compound; space group; system; experiment; method; result
Gd3Ga5O12; Ia-3d; on the r2SCAN structure; band gap 5.7 eV (garnet, 298 K); r2SCAN with independent particles and HSE06's gap, where absorption reaches 1 per μm; calculated optical band gap energy 5.20 eV
CdCsSe3Y; Cmcm, No. 63; -; a = 4.239, b = 15.819, c = 11.064 Å (153 K, diffraction, on the paper's own axes); revPBE; "a-axis length 4.355 Å; unit-cell parameter b 16.798 Å; lattice parameter c 11.348 Å"
rock-salt SeYb; -; -; -; BLYP; "polycrystalline shear modulus G 34.2 GPa; effective isotropic Young modulus Y 81.2 GPa; Poisson's ratio (polycrystalline average) 0.186; C11 105 GPa; C12 12.4 GPa; C13 12.4 GPa"
rhombohedral AlNdO3; -; -; a = 5.322, c = 12.916 Å; r2SCAN meta-GGA; "a-axis length 5.335 Å; lattice parameter c 12.915 Å"